First-principles data

[r2SCAN] InGa2As3 (space group P21), Ge substituting for Ga (site 1 of 2), 1 in 8 (remark: doubtful: it includes the strain energy of another functional's geometry): substitution energy = 1.43 eV
[MACE-MPA-0 (machine-learned potential)] dhcp Co (space group P63/mmc, No. 194), (0001) face, 6.1 Å film: surface energy = 2.25 J/m2; vs lab value: Co (Fm-3m): mean surface energy 2.282 J/m² (high temperature, near melting point)
[r2SCAN] NaH (space group Fm-3m): volume = 13.8 Å³/atom; vs lab value: volume 14.53 Å³/atom (diffraction)
[PBEsol] ZnGeN2 (space group R3m, No. 160), (11-20) face, 6.4 Å film: mean distance to the nearest neighbour = 1.849 Å, distance between the film's outermost nuclei = 5.326 Å, shortest distance between two atoms = 1.765 Å
[r2SCAN] InN (space group F-43m, No. 216): volume = 15.6 Å³/atom; vs lab value: InN (P63mc): volume 15.39 Å³/atom (diffraction)
[MACE-MPA-0 (machine-learned potential)] K2Pt4Se3S3 (space group Cm): energy of formation = -0.67 eV/atom
[rev-vdW-DF2] GeSb2Se2Te2 (space group R3m, No. 160): calculated gap between filled and empty levels = 0.156 eV
[LDA] NbWSi4 (space group C2/m, No. 12), (100) face, 12.0 Å film (remark: doubtful: it includes the strain energy of another functional's geometry): surface energy = 2.38 J/m2
[PBE+SOC] SnSi5 (space group P3m1, No. 156), P at the Si position (P_Si) (site 2 of 5), 1 in 20: substitution energy = 0.36 eV
[LDA] AgPd2AuSn2 (space group P-3m1) (remark: doubtful: it includes the strain energy of another functional's geometry): energy of formation = -0.30 eV/atom
[PBEsol] BaAg2ZrO4 (space group C2/m, No. 12): volume = 17.8 Å³/atom
[PBEsol] W2GeSi3 (space group Amm2): energy of formation = -0.32 eV/atom
[PBEsol] Ga5AlP5N (space group Cm, No. 8): volume = 18.3 Å³/atom
[PBE] CsMn2P2 (space group I4/mmm, No. 139): volume = 21.6 Å³/atom; vs lab value: volume 23.87 Å³/atom (diffraction)
[HSE06@PBE] AlTaO4 (space group I41md), (110) surface, 4.6 Å film: ionization energy = 9.23 eV
[PBEsol] Hf2VCN2 (space group Imm2, No. 44), (010) face, 6.6 Å film: work function = 3.12 eV